Relaxed structures from a DFT study of β-Ga2O3 (C2/m) with Bi on 8.33% of the Ga sites (3.2×10²¹ cm⁻³); periodic array of neutral dopants, site beside 6 O, at the undoped r2SCAN lattice

They can include metastable forms, forms that only their symmetry keeps from distorting, and reference structures, such as a clean host or a free molecule. Many lattices were held, and may come from another functional.

A doped cell (1 Bi, 11 Ga and 18 O atoms), relaxed in r2SCAN on the undoped crystal's lattice:
30
Lattice="-1.3886 0 5.6408 6.1282 4.5596 0.0024 -6.1282 4.5596 -0.0024" pbc="T T T"
O 2.295 3.04 0.132
O -4.131 4.557 0.361
O 1.997 6.082 0.363
Ga -2.311 4.63 1.066
Ga 3.817 6.009 1.069
Ga -2.18 7.599 1.057
Bi 0.493 3.04 1.347
O -0.31 7.599 1.342
O -0.55 1.211 1.701
Ga -5.409 4.491 1.703
O -0.55 4.868 1.701
Ga 0.72 6.148 1.705
O -2.575 3.04 2.218
O 3.387 4.503 2.233
O -2.741 6.136 2.23
O 1.166 3.04 3.332
O -4.891 4.512 3.46
O 1.237 6.127 3.462
Ga 4.071 4.584 3.949
Ga -2.057 6.055 3.946
Ga -2.114 3.04 3.987
O -1.073 7.599 4.207
O -1.079 1.543 4.398
O -1.079 4.536 4.398
Ga 0.904 1.536 4.494
Ga 0.904 4.544 4.494
Ga 0.813 7.599 4.642
O 2.746 4.627 5.258
O -3.382 6.012 5.256
O -3.405 3.04 5.355

A doped cell (1 Bi, 11 Ga and 18 O atoms), relaxed in r2SCAN on the undoped crystal's lattice:
30
Lattice="-1.3886 0 5.6408 6.1282 4.5596 0.0024 -6.1282 4.5596 -0.0024" pbc="T T T"
O 2.097 3.04 0.311
O -4.098 4.536 0.344
O 2.03 6.103 0.346
Ga -2.258 4.61 1.038
Ga 3.871 6.03 1.041
O -0.399 1.232 1.137
O -0.399 4.848 1.137
Ga -2.202 7.599 1.058
O -0.331 7.599 1.423
Ga -5.409 4.492 1.67
Ga 0.719 6.147 1.672
Bi 0.548 3.04 1.76
O -2.497 3.04 2.17
O 3.481 4.545 2.227
O -2.647 6.094 2.225
O -4.923 4.552 3.429
O 1.205 6.088 3.432
O 1.486 3.04 3.651
Ga -2.102 3.04 3.973
Ga 4.027 4.566 3.989
Ga -2.101 6.073 3.987
O -1.03 1.536 4.128
O -1.03 4.544 4.128
O -1.098 7.599 4.28
Ga 0.863 1.512 4.621
Ga 0.863 4.568 4.621
Ga 0.818 7.599 4.587
O -3.415 3.04 5.27
O 2.702 4.588 5.297
O -3.426 6.051 5.295

A doped cell (1 Bi, 11 Ga and 18 O atoms), relaxed in r2SCAN on the undoped crystal's lattice:
30
Lattice="-1.3886 0 5.6408 6.1282 4.5596 0.0024 -6.1282 4.5596 -0.0024" pbc="T T T"
O 1.914 3.04 0.297
O -4.072 4.559 0.293
O 2.057 6.08 0.295
Ga -2.187 1.578 1.01
Ga -2.187 4.501 1.01
Bi -2.157 7.599 1.328
O 0.059 7.599 1.265
O -0.288 1.469 1.419
O -0.288 4.61 1.419
Ga 0.63 3.04 1.658
Ga -5.247 4.604 1.701
Ga 0.882 6.035 1.704
O -2.56 3.04 2.18
O 3.303 4.924 2.367
O -2.825 5.715 2.364
O 1.234 3.04 3.412
O -5.02 4.538 3.487
O 1.109 6.101 3.49
Ga -2.096 3.04 3.946
Ga 4.015 4.652 4.034
Ga -2.113 5.987 4.031
O -1.202 7.599 4.061
O -1.07 1.557 4.29
O -1.07 4.523 4.29
Ga 0.819 1.525 4.585
Ga 0.819 4.554 4.585
Ga 0.739 7.599 4.611
O -3.4 3.04 5.274
O 2.687 4.662 5.295
O -3.441 5.977 5.293
